DFT results

Formula	Space group	System	Functional	Remark	Result	expt.
zircon (ZrSiO4)	-	-	hybrid DFT (HSE06)	-	V/N 10.9 Å³ per atom	volume 10.86 Å³/atom (diffraction)
PdCu4(010)	#12	film thickness 7.3 Å	mBEEF	-	average DOS within approximately ±0.2 eV of the Fermi level 0.314 states/eV per atom	-
NbWMo2Se8	#8	neutral selenium on the molybdenum site (Se_Mo) (site 2 of 2), relative to the pure elements, supercell of 24 atoms	PET-OMat-S (machine-learned potential)	doubtful: it includes the strain energy of another functional's geometry	energy of formation 4.57 eV	-
FeCoPt3Ni4	#8	-	DFT (r2SCAN)	-	D_calc 13.80 g cm⁻³; average nearest-neighbor distance ⟨dNN⟩ 2.543 Å; a 11.11 Å; unit cell dimension b 3.609 Å; lattice parameter c 5.910 Å; interaxial angle β in the conventional cell 108.3 degrees	-
Zr6TiBi2	#189	-	DFT (PBEsol)	-	elastic constant C33 122.0 GPa; elastic constant C44 65.59 GPa; Poisson's ratio νH in the Hill approximation 0.314	-
SnGe5	#1	antimony atom occupying a tin lattice site (Sb_Sn) (site 2 of 2), substitution level 1/6	MACE-MPA-0 (machine-learned potential)	-	energy of substitution 0.30 eV	-
YSc3In2N6	#10	neutral vacancy on the nitrogen sublattice (V_N) (next to 4 In and 2 Sc), 24 atoms per supercell	hybrid DFT (HSE06)	-	theoretical max. energy gap near EF 0.318 eV; theoretical energy separation between the highest filled and lowest empty states 0.000 eV	-
CsFeF4	P4/nmm	Ra substituting for Cs (site 2 of 2), 1 in 4	SCAN	not the ground state	net spin magnetic moment per cell 19 Bohr magnetons; maximum site-projected spin moment 4.180 Bohr magnetons	-
Ti2SnN(11-20)	#160	film thickness 9.2 Å	MS-B86bl	-	vacuum work function 3.47 eV	-
In5GaP5As	#156	neutral vacancy on the indium sublattice (V_In) (site 3 of 5), relative to the pure elements, supercell of 48 atoms	DFT (PBEsol)	doubtful	energy of formation 3.55 eV	-
WMo2Ge6	Fmmm	-	DFT (r2SCAN)	-	heat of formation -0.03 eV atom⁻¹	-
Sc2Zr2BiAs	#107	tin atom occupying a bismuth lattice site (Sn_Bi), substitution level 1/5	DFT (r2SCAN)	-	a 4.094 Å; lattice parameter c 15.75 Å; ⟨dNN⟩ (dopant site, 9-fold coordination) 2.989 Å; relative variation of the volume per atom -0.304 %	-